Simulation summary

According to PET-OMat-S (machine-learned potential), AgCd₂AlSe₄ (Cm) has a volume per atom of 27.7 Å³ per atom. According to HSEsol, ordered ScSe₀.₂S₀.₈ (Immm) has a volume per atom of 17.5 Å³ per atom. According to non-SCC DFTB+LJ (tight binding), Mo3S4 (R-3) (remark: doubtful: it relaxed to a cell whose proportions differ from the given one's by over 8%) has a volume per atom of 21.6 Å³ per atom. Experiment gives it a volume of 18.99 Å³/atom (diffraction). According to DFT-PBEsol, SnCd₂S₂Se (I4mm) has a volume per atom of 21.9 Å³ per atom. At the rev-vdW-DF2 level, Ga3AlSe3S (P3m1) (-1.5% biaxial strain in the (0001) plane) shows a ΔE vs. the undeformed cell of 4.372 meV per atom and a mean biaxial stress (tension positive) of -1.818 GPa. According to SOGGA, In₂Al₄As₅Sb (P3m1) has an elastic stiffness c33 of 129.1 GPa, an elastic stiffness c44 of 24.97 GPa, a Hill-averaged Poisson ratio of 0.293, a HV (empirical estimate) of 4.648 GPa, a longitudinal sound velocity vl (polycrystalline) of 4.807 km/s and a S-wave velocity of the polycrystalline material of 2.603 km/s. According to r2SCAN+rVV10, Bi₂Sb₂Se₃Te₃ (Pm) has a DOS near EF (about ±0.2 eV) of 0.146 states/eV per atom. At the DFT-HSE06 level, Co₂Pt₃Ni₂ (I4mm) (-1.2% [110] uniaxial strain) (remark: doubtful: the cell isn't fully relaxed) shows a calculated energy band gap of 0.00 eV. According to r2SCAN+rVV10, AgCuSe₆ (C2/m) has a formation energy from the elements of 0.00 eV per atom. At the BEEF-vdW level, MnFeGe₂ (P4/mmm) (ordering with P4/mmm symmetry, 67% of pairs unlike) shows a DOS near EF (about ±0.4 eV) of 0.780 states/eV per atom, a spin polarization near the Fermi level of -32.36 % and a largest single-site spin moment (m_max) of 0.966 Bohr magnetons. At the TM level, LaPtAlGe (Cmcm) (+2% [010] uniaxial strain) shows a DOS near EF (about ±0.2 eV) of 0.601 states/eV per atom. According to PET-OMAD-S (machine-learned potential), Zr₃Cu₄SiGe (P6̄) has an elastic stiffness c44 of 101.0 GPa, a Hill-averaged Poisson ratio of 0.277, a longitudinal sound velocity vl (polycrystalline) of 5.500 km/s, a S-wave velocity of the polycrystalline material of 3.053 km/s and a Debye characteristic temperature from elastic data of 408.0 K. According to DFT-PBEsol, RbLaSe₂ (R3̄m) has an electron effective mass of 0.59 m_e. At the DFT-PBEsol level, Ba₄AgGaO₆ (Cmcm) (at a pressure of 20 GPa) shows a directionally averaged hole effective mass (harmonic mean) of 1.145 m_e. At the DD-r2SCANH level, C₃H₅N₃O₄ (Cc) (at a pressure of 1.5 GPa) shows a calculated minimum vertical band gap of 7.082 eV. At the DFT-HSE06 level, K₃NiO₂ (P4₂/mnm) ((110) in-plane biaxial strain of -3%) shows a net magnetization of 0.17 μB/atom. At the DFT-HSE06 level, Fe₅Al₄Ge (P4/mmm) (remark: doubtful: the cell isn't fully relaxed) shows a net magnetization of 0.69 μB/atom. According to DFT-HSE06, MgY₃Al₂ (P4/mmm) has a lowest optical phonon frequency at Γ (imaginary shown as negative) of 100.8 1/cm. According to vdW-DF, Hg₂ZnSeTe₂ (P3m1) has a lowest optical phonon frequency at Γ (imaginary shown as negative) of 16.50 1/cm. At the DFT-PBEsol level, Mg₂CoAs₂O₈ (P1̄) shows a density of 4.061 g cm⁻³, a mean nearest-neighbour distance of 1.769 angstrom, an a of 5.130 angstrom, a unit-cell edge length b of 5.299 angstrom, a cell parameter along the c axis of 6.640 angstrom and a mean distance between the cobalt site and the 4 closest atoms of 1.992 angstrom. At the DFT-r2SCAN level, BaNiO₂ (P3₁21) (up-up-down spin configuration) shows a net magnetization of 0.33 μB/atom. According to DFT-HSE06, Mg₂PbHg₄Se₇ (R3m) has a calculated energy band gap of 0.69 eV. According to PBEsol+SOC, Mn₂Hf₂CSi₂ (I4/mmm) has a net magnetization of 0.24 μB/atom. According to SevenNet-0 (machine-learned potential), CuAuAgIn (Pmm2) has a formation energy from the elements of -0.04 eV per atom.